optB88-vdW predicts that CrSn3 (space group I4/mmm) (remark: doubtful: differences from other cells or methods may come from unequal k-meshes, smearings or other settings) has a largest spin moment on one atom of 3.763 μB.
Measurements on CrSe (P63/mmc) find an ordered moment of 2.9 μB (powder, for Cr, in the basal plane, neutron diffraction). hybrid DFT (HSE06) gives CrSe (space group I-4m2) a largest spin moment on one atom of 3.598 μB.
PBEsol+SOC gives BeMnSe2 (space group P-4m2) (FM configuration) a largest spin moment on one atom of 4.242 μB and a largest orbital moment on one atom, in size of 0.013 μB.
rev-vdW-DF2 gives Mn2GeBr6 (space group P-31c) a largest spin moment on one atom of 4.389 μB and an energy relative to the P-31m order with 67% unlike pairs of -0.379 meV/atom.
rev-vdW-DF2 predicts that CuF3 (space group C2/m) ([010], [001] shear strain component = +4.5%) has a largest spin moment on one atom of 1.029 μB, a median energy of the optical transitions of 2.708 eV, an energy relative to the unstrained cell of 0.741 meV/atom and a shear stress of 0.411 GPa.
r²SCAN-L gives Au2InTi3 (space group P4/mmm) (pressure: 4 GPa) (remark: doubtful) a largest spin moment on one atom of 0.677 μB.
DFT-PBEsol predicts that LaCmBr3Cl3 (space group P-6) (-3% uniaxial strain along [11-20]) has a largest spin moment on one atom of 6.729 μB, an energy relative to the unstrained cell of 2.917 meV/atom and a uniaxial stress, positive in tension of -1.093 GPa.
DFT (r2SCAN) predicts that CCoSc (space group P42/mmc) (ferromagnetic (100) planes stacked antiferromagnetically) (remark: doubtful) has a largest spin moment on one atom of 1.378 μB.
LDA+SOC predicts that O (space group P42/mnm) (at 4 GPa) has a largest spin moment on one atom of 0.799 μB and a largest orbital moment on one atom, in size of 0.001 μB.
hybrid DFT (HSE06) gives scheelite-type AsGdO4 a largest spin moment on one atom of 6.902 μB.
rSCAN predicts that F6TiV (space group I4/mmm) has a largest spin moment on one atom of 2.383 μB.
hybrid DFT (HSE06) gives F6RuY (space group R-3m) (in the unit cell of RuAuF6) a largest spin moment on one atom of 0.879 μB.